First-principles data

[PBE+D3] CuMnO2 (C2/m): effective isotropic shear modulus μ = 40.0 GPa, E (polycrystalline average) = 108 GPa, ν_iso = 0.346, elastic stiffness coefficient c11 = 112 GPa, elastic stiffness coefficient c12 = 55.4 GPa, elastic stiffness coefficient c13 = 83.5 GPa
[B3LYP] tetragonal Ag1 Zr2 (I4/mmm): heat of formation = -0.1 eV/atom
[revPBE+D3] rhombohedral Ag1 As1 Se2 (R-3m): cell length a = 3.842 Å, lattice constant c = 19.133 Å; vs lab value: a = 3.915, c = 20.376 Å (diffraction)
[rVV10] zinc blende gallium monoarsenide: bulk elastic modulus = 58 GPa; vs lab value: bulk modulus 75.3 GPa (298 K, adiabatic)
[BLYP] β-disilver telluride (remark: it relaxed far from the starting structure): cell volume per atom = 61 Å³ per atom; vs lab value: volume 22.58 Å³/atom (295 K, diffraction)
[revTPSS] luberoite (Pt5Se4): cell length a = 6.571 Å, b = 4.631 Å, lattice constant c = 11.168 Å, β = 101.23 degrees; vs lab value: a = 6.577, b = 4.61, c = 11.122 Å (X-ray diffraction, on the paper's own axes)
[DFT-r2SCAN] spinel ZnGa2O4 (Fd-3m): elastic stiffness coefficient c44 = 117 GPa, elastic stiffness coefficient c66 = 117 GPa
[BEEF-vdW] Ti2CS MAX phase: cell volume per atom = 13 Å³ per atom; vs lab value: volume 12.49 Å³/atom (diffraction)